Computed values

Q: What does GGA-PBE give for NbB4N4 (space group P3m1)?
A: The ρ_calc is 4.89 g cm⁻³, the energy relative to the most stable decomposition products is 399 meV/atom, the E_coh per atom is 6.69 eV per atom and the total DOS at the Fermi energy is 0.11 per eV per atom.

Task: estimate the r²SCAN result for YMgMn₄ (space group F4̄3m).
Answer: E_f -0.03 eV per atom

Task: estimate the GGA-PBE result for NaCu₂O₃ (space group Cmmm).
Answer: ρ_calc 4.33 g cm⁻³ and E_coh per atom 3.69 eV per atom

Q: What does r²SCAN give for TaNbCN (space group R3m) (no spin)?
A: The average volume per atom is 11.1 Å³ per atom.

Q: What does r²SCAN+U give for MgMn₂PdO₆ (space group Cmmm)?
A: The ρ_calc is 5.49 g cm⁻³ and the total DOS at the Fermi energy is 0.037 per eV per atom.

Task: estimate the r²SCAN result for NH₄H (space group F4̄3m).
Answer: E_f -0.09 eV per atom

Q: What does r²SCAN+rVV10 give for Rb₂Pd₃Se₄ (space group Fddd)?
A: The ρ_calc is 5.67 g cm⁻³, the energy relative to the most stable decomposition products is -58 meV/atom and the E_coh per atom is 3.68 eV per atom.

Task: estimate the r²SCAN+rVV10 result for Hf₃TeSe₂S₃ (space group Cm).
Answer: ρ_calc 6.66 g cm⁻³, energy relative to the most stable decomposition products 13 meV/atom and E_coh per atom 5.70 eV per atom

Q: What does r²SCAN give for CuHg₂InTe₄ (space group I4̄2m)?
A: The average volume per atom is 32.8 Å³ per atom.

Task: estimate the r²SCAN result for KCu₂Mo₂Cl₉ (space group R32).
Answer: calculated bandgap 1.93 eV

Q: What does HSE give for stannite-type CuZn₂GaSe₄?
A: The calculated minimum direct band gap is 1.86 eV.

Q: What does r²SCAN+rVV10 give for Gd₂PBr₂ (space group P3̄m1)?
A: The E_f is -1.99 eV per atom.

Task: estimate the r²SCAN+U+rVV10 result for SrCrO₂ (space group P4/mmm).
Answer: average volume per atom 13.5 Å³ per atom

Task: estimate the r²SCAN result for AgGaB₄S₈ (space group C2).
Answer: net magnetic moment μ 0.00 μ_B/atom

Task: estimate the r²SCAN+rVV10 result for CdAu₂SiTe₄ (space group I4̄).
Answer: average volume per atom 30.3 Å³ per atom

Q: What does r²SCAN+rVV10 give for Bi₂Pd₅O₈ (space group P4̄m2)?
A: The net magnetic moment μ is 0.00 μ_B/atom.

Q: What does GGA-PBE give for Gd₅H₇S₄ (space group R3m)?
A: The E_f is -1.31 eV per atom.

Q: What does r²SCAN+rVV10 give for CsOsWO₆ (space group Imma)?
A: The ρ_calc is 7.47 g cm⁻³, the energy relative to the most stable decomposition products is -13 meV/atom and the E_coh per atom is 5.82 eV per atom.

Q: What does TASK give for BaSrZr₂O₆ (space group Imm2)?
A: The calculated bandgap is 4.76 eV.

Task: estimate the GGA-PBEsol result for Co₃NiBeB₃ (space group P2₁/m).
Answer: E_f -0.41 eV per atom

Q: What does r²SCAN+rVV10 give for TlReOCl5 (space group Cc)?
A: The maximum local moment m_max is 0.29 μ_B, the net magnetization is 0.00 T and the energy of the lowest non-ferromagnetic order relative to the ferromagnetic state is -6.1 meV per magnetic atom.

Task: estimate the r²SCAN result for LaAuS₂ (space group P6₃/mmc).
Answer: E_f -1.52 eV per atom

Q: What does HSE give for Ba2Lu2O5 (space group Pbam)?
A: The calculated bandgap is 4.33 eV.

Q: What does r²SCAN give for Sc₄Pt₆Ga₇ (space group Im3̄m)?
A: The average volume per atom is 16.8 Å³ per atom.

Q: What does r²SCAN give for SrAg₄As₂ (space group R3̄m)?
A: The net magnetic moment μ is 0.00 μ_B/atom.

Q: What does GGA-PBE give for TmNi₂Si₂ (space group I4/mmm) (remark: 4f moments left out)?
A: The net magnetic moment μ is 0.00 μ_B/atom.

Q: What does GGA-PBE give for Fe₂NiGa (space group F4̄3m)?
A: The E_f is -0.17 eV per atom.

Q: What does r²SCAN+rVV10 give for PbS (space group Cmcm)?
A: The average volume per atom is 25.8 Å³ per atom.
When PbS (Fm-3m) is measured, the volume is 25.98 Å³/atom (200 K, diffraction).

Q: What does HSE give for Rb2Hg3S4 (space group Ibam)?
A: The calculated bandgap is 2.73 eV.

Q: What does r²SCAN+U give for Li₂Fe₂NbO₆ (space group P1)?
A: The average volume per atom is 10.0 Å³ per atom.

Task: estimate the GGA-PBE result for α-WO₃ (space group P4/ncc).
Answer: net magnetic moment μ 0.00 μ_B/atom

Q: What does r²SCAN give for KLi₆WO₆ (space group R3̄m) (remark: the magnetic order is undecided)?
A: The maximum local moment m_max is 0.45 μ_B, the net magnetization is 0.08 T and the energy of the lowest non-ferromagnetic order relative to the ferromagnetic state is 0.0 meV per magnetic atom.